Calculated properties

With SevenNet-l3i5 (machine-learned potential), we obtain for Al5P2As2Sb in R3m a cell volume per atom of 24 A^3/atom.

Calculations on Cu3Au-type CrPt3 with SevenNet-l3i5 (machine-learned potential) yield a cell volume per atom of 15 A^3/atom. When CrPt3 (Pm-3m) is measured, the volume is 14.52 Å³/atom (diffraction).